Calculated properties

DD-RSH-CAM with spin-orbit coupling predicts that Rb2Sn3O7 (Pnma) has a calculated band gap of 5.13 eV.
DFT-HSE06 predicts that SrSbF5 (Pbcm) has a calculated band gap of 6.17 eV.
DFT-r2SCAN gives BaCuAs (P6$_{3}$/mmc) a calculated band gap of 0.00 eV.
DFT-HSE06 predicts that NaInP$_{2}$Se$_{6}$ (P$\bar{3}$1c) has a calculated band gap of 2.04 eV.
DD-RSH-CAM with spin-orbit coupling predicts that fergusonite LuNbO$_{4}$ (C2/c) has a calculated band gap of 6.30 eV.
When LaF3 (P-3c1) is measured, the band gap is 9.7 eV. HSE06+D3 predicts that LaF$_{3}$ (P6$_{3}$/mmc) has a calculated band gap of 9.51 eV.
rev-vdW-DF2 predicts that Ge2Sb2Se5 (P-3m1) has a calculated band gap of 0.00 eV.
DFT-r2SCAN predicts that MgSb (P4/nmm) has a calculated band gap of 0.00 eV.
When Li4Ti5O12 (alloy, Fd-3m) is measured, the band gap is 3.14 eV (film, 295 K, spectroscopic ellipsometry). DFT-HSE06 gives Li4Ti5O12 (C2/c) a calculated band gap of 4.44 eV.
G0W0 with spin-orbit coupling predicts that orthorhombic Bi$_{2}$SiO$_{5}$ (Cmc2$_{1}$) has a calculated band gap of 4.17 eV.
DFT-HSE06 gives pyrite-type GeN$_{2}$ (Pa$\bar{3}$) a calculated band gap of 3.86 eV.
DFT-r2SCAN predicts that Ge2Te3 (C2/m) has a calculated band gap of 1.15 eV.
r²SCANh gives TmAgS$_{2}$ (I4$_{1}$md) (remark: 4f levels left out) a calculated band gap of 1.94 eV.
As measured, SrZnSnSe4 (orthorhombic) has a band gap of 2.14 eV. DFT-HSE06 predicts that SrZnSnSe$_{4}$ (Ama2) has a calculated band gap of 2.68 eV.
DFT-HSE06 predicts that HgTe$_{2}$O$_{2}$F$_{10}$ (C2/c) has a calculated band gap of 4.27 eV.
DFT-HSE06 gives MnWO4 (P2/c) a calculated band gap of 3.14 eV.
DD-r²SCANH gives Al$_{2}$CS (I$\bar{4}$2d) a calculated band gap of 3.00 eV.
QSGW predicts that Zn$_{3}$MoN$_{4}$ (Pmn2$_{1}$) has a calculated band gap of 3.84 eV.
DFT-r2SCAN predicts that Ca2ZnGa3 (Cm) has a calculated band gap of 0.00 eV.
In experiments on AgCd2GaS4 (Pmn21), the optical gap is 2.15 eV (orthorhombic, 300 K). DFT-r2SCAN gives AgCd$_{2}$GaS$_{4}$ (Pmn2$_{1}$) a calculated band gap of 1.59 eV.
DD-r²SCANH with spin-orbit coupling predicts that LaYO$_{3}$ (R3c) has a calculated band gap of 6.74 eV.
DFT-HSE06 gives TlIn$_{5}$S$_{6}$ (P2$_{1}$/m) a calculated band gap of 1.65 eV.
In experiments on Li2Ga2GeS6 (Fdd2), the band gap is 3.36 eV (orthorhombic, approximate). DFT-r2SCAN gives Li2Ga2GeS6 (Fdd2) a calculated band gap of 3.00 eV.
DFT-HSE06 predicts that Ba$_{3}$TeO$_{4}$Br$_{2}$ (Amm2) has a calculated band gap of 4.46 eV.